Computed values

CsPbBr2Cl [P4/mmm] (under biaxial strain of +1.6% in the (100) plane, other dimensions fixed) was studied in PBEsol0, where its calculated band gap equals 3.26 eV. Experimentally, unstrained CsPbBr2Cl (phase not stated) has a band gap of 2.57 eV (polycrystal).
SiTe3S [Cm] was studied in rev-vdW-DF2, where its volume equals 27.9 Å³/atom.
Within AM05, Mg10GeBi [C2] (biaxial ε∥ = +2.4%, (001) plane) is found to have a density of states within about 0.4 eV of the Fermi level of 0.436 states/eV per atom and a mean in-plane stress, positive in tension of 1.320 GPa.
Within r2SCAN meta-GGA, Nb2CN [P4/nmm] (-2.4% strain applied along the [001] axis) is found to have a mean transverse strain of 0.431 %.
Within DFT-LDA, spinel Y2CdS4 [Fd-3m] (under biaxial strain of +1% in the (001) plane, other dimensions fixed) is found to have a calculated band gap of 0.79 eV.
PbCd3Se4 [R3m] was studied in SevenNet-0 (machine-learned potential), where its bulk modulus equals 38 GPa.
Within DFT (PBE), hafnium(IV) oxide (HfO2) [Pca21] (+3% strain applied along the [100] axis) (remark: doubtful) is found to have an electron effective mass of 1.44 m_e.
Within r2SCAN meta-GGA, Ga4PBi2Sb [I-42m] (at 1.5 GPa) is found to have a volume of 27.1 Å³/atom.
Within DFT-LDA, Au2In [P63/mmc] (remark: doubtful: it includes the strain energy of another functional's geometry) is found to have a formation energy of -0.09 eV/atom.
Within DFT (PBEsol), YVAs2 [P4/mmm] (biaxial ε∥ = -3%, (001) plane) is found to have a calculated band gap of 0.00 eV.
trilithium nitride (Li3N) [P6/mmm] (+0.5% strain applied along the [0001] axis) was studied in r2SCAN meta-GGA, where its energy relative to the unstrained cell equals 0.087 meV/atom and its uniaxial stress, positive in tension equals 0.743 GPa.
Cs3LuH3Br3 [R3m] (at 1 GPa) was studied in DFT (PBEsol), where its hole mass (harmonic mean over directions) equals 1.666 m_e.
Within PBE0@PBE, LaLuAl2O6 [R32] (biaxial ε∥ = +1%, (0001) plane) (remark: doubtful) is found to have a calculated band gap of 7.52 eV.
Within DFT (PBE), InPS4 [I-4] is found to have a calculated smallest direct gap of 2.458 eV. Measurements on InPS4 (I-4) find a band gap of 3.44 eV.
HfNbN2 [C2/m] was studied in DFT (PBEsol), where its density of states within about 0.4 eV of the Fermi level equals 0.333 states/eV per atom and its energy relative to the C2/m order equals 19.42 meV/atom.
Within HSE06 hybrid DFT, Ba2LaPaO6 [Fm-3m] is found to have a calculated smallest direct gap of 4.941 eV.
Within r2SCAN+D3(BJ), magnesium orthogermanate (Mg2GeO4) [P-3m1] (-0.8% strain applied along the [11-20] axis) is found to have a calculated smallest direct gap of 4.282 eV. Experimentally, Mg2GeO4 (spinel, Fd-3m) has an optical gap of 5.1 eV (film, spectroscopic ellipsometry).
Within revTPSS, Ca2CrReO6 [Fm-3m] (remark: doubtful) is found to have a magnetic moment of 0.10 μB/atom.
InAgSe [P4/mmm] was studied in WC (remark: doubtful), where its density of states within about 0.2 eV of the Fermi level equals 0.485 states/eV per atom and its mean Fermi velocity equals 5.541 10⁵ m/s.
Within DFT (PBEsol), PbVS3 [Pm-3m] is found to have a volume of 19.4 Å³/atom.
Li2TaNbO6 [R-3] was studied in PET-OMAD-S (machine-learned potential), where its bulk modulus equals 140 GPa.
Within AM05, Ta2NbMoP4 [P3m1] (biaxial ε∥ = +1.5%, (0001) plane) is found to have a calculated band gap of 0.00 eV.
Zr3Mn8Si [P3m1] was studied in DFT (PBEsol), where its calculated band gap equals 0.00 eV.
Within DFT (PBE), AuSbTe2 [R3m] is found to have a volume of 27.8 Å³/atom.
hcp rhenium (at 5 GPa) was studied in optB88-vdW, where its volume equals 14.8 Å³/atom. Measurements on Re (P63/mmc) at ambient pressure find a volume of 14.71 Å³/atom (diffraction).
W4MoC5 [Cm] (-2% uniaxial strain along [010]) was studied in DFT (PBEsol), where its density of states within about 0.2 eV of the Fermi level equals 0.158 states/eV per atom, its energy relative to the unstrained cell equals 9.306 meV/atom and its uniaxial stress, positive in tension equals -13.73 GPa.
Al7PAs6 [Imm2] was studied in DFT-LDA (remark: doubtful: it includes the strain energy of another functional's geometry), where its formation energy equals -0.47 eV/atom.
Within DFT (PBEsol), Li2MgSb [P63/mmc] is found to have a density of states within about 0.2 eV of the Fermi level of 0.445 states/eV per atom.
A15 Cr3Ir (+1.6% strain applied along the [110] axis) was studied in DFT (PBEsol), where its calculated band gap equals 0.00 eV. In the lab, unstrained Cr3Ir (Pm-3n) shows a band gap of 0 eV (a metal, no gap).
Within TPSS, Al2AsSb [P4/mmm] (remark: doubtful) is found to have a mean Fermi velocity of 6.156 10⁵ m/s.
Within DFT (PBEsol), In2GaAlO6 [P-6m2] (biaxial ε∥ = -1%, (11-20) plane) is found to have a lowest optical phonon at the zone centre (negative if imaginary) of 87.59 cm⁻¹, a mean electronic relative permittivity of 4.199 and a long-wavelength refractive index (mean over directions) of 2.049.
Within DFT (PBE), CuAgCl2 [P4/mmm] is found to have a volume of 19.8 Å³/atom.